Q: What does PBEsol, with HSE06's band energies give for tetragonal AgGaS2?
A: The electron weighted mobility μ_w (mobility × DOS mass^(3/2)) is 41 cm²/(V s) and the electron mobility along the c axis of a tetragonal, trigonal or hexagonal crystal is 500 cm²/(V s).

Task: estimate the r2SCAN+rVV10 result for Sr2PBr (R-3m, #166).
Answer: ρ 3.79 g/cm^3, energy above the convex hull of competing phases -57 meV atom⁻¹ and cohesive energy per atom 4.06 eV/atom

Q: What does r2SCAN+D4 give for ZrCl (R-3m, #166)?
A: The average volume per atom is 23.0 A^3/atom.
Measurements on it find a volume of 22.37 Å³/atom (diffraction).

Task: estimate the r²SCAN result for HfTi2C (C2/m, #12).
Answer: average volume per atom 15.8 A^3/atom

Q: What does r2SCAN+U give for SrCu2O3 (Cmmm)?
A: The ρ is 5.50 g/cm^3 and the energy above the convex hull of competing phases is 10 meV atom⁻¹.

Q: What does r2SCAN+rVV10 give for Tl2Ca3I8 (C2/m, #12)?
A: The magnetic moment is 0.00 μ_B/atom.

Q: What does HSE give for MgBe2P2 (P-3m1, #164)?
A: The lattice thermal conductivity along the most conductive direction at 300 K from the Boltzmann transport equation with HSE06 is 15.56 W m-1 K-1.

Task: estimate the r2SCAN+rVV10 result for baddeleyite-type NbON (P21/c).
Answer: ρ 6.38 g/cm^3, energy above the convex hull of competing phases -77 meV atom⁻¹ and cohesive energy per atom 6.84 eV/atom

Q: What does DD-RSH-CAM with spin-orbit coupling give for LaCO (C2/m, #12)?
A: The theoretical VBM–CBM gap is 5.41 eV.

Task: estimate the r²SCAN result for Co5Ni3 (Cmmm, #65).
Answer: B_0 220 GPa

Q: What does r2SCAN+rVV10 give for the (102) surface of Tl3S2 (Pm)?
A: The surface energy per unit area is 0.37 J m-2.

Task: estimate the Boltzmann equation in r2SCAN result for CuHg2AlTe4 (I-4, #82) (temperature: 300, grain: 20).
Answer: isotropic average of the lattice thermal conductivity tensor at 300 K (Boltzmann transport, r2SCAN meta-GGA) 1.18 W m-1 K-1, lowest directional κ_L at 300 K (r2SCAN, phonon BTE) 1.15 W m-1 K-1, r2SCAN Boltzmann-transport lattice thermal conductivity anisotropy (highest/lowest direction) at 300 K 1.08, mean fractional phonon linewidth at T = 300 K from r²SCAN Boltzmann transport calculations 4.18 %, off-diagonal share of the lattice thermal conductivity at 300 K from r2SCAN Boltzmann transport 5.65 % and r2SCAN orientationally averaged lattice thermal conductivity κ_lat for 20 nm grains at 300 K 0.406 W m-1 K-1